How well do first-principles methods describe (NH4)2Ni(H2P2O7)2·2H2O (P-1)?

Volume. Calculations give 9 Å³/atom with r²SCAN+U+rVV10. Measurements give 9.62 Å³/atom (301 K, diffraction).